DFT results

tetragonal Al8As7Sb in P-4m2, tetragonal by DFT-LDA → formation energy -0.41 eV per atom
1T-PtS2 in P-3m1, +1.5% biaxial strain in the (10-10) plane by HSE06+D3 (remark: without LO-TO splitting) → highest zone-center phonon 349 cm⁻¹; vs lab value: PtS2 (P-3m1): highest zone-centre phonon = 343 cm⁻¹ (film, Raman)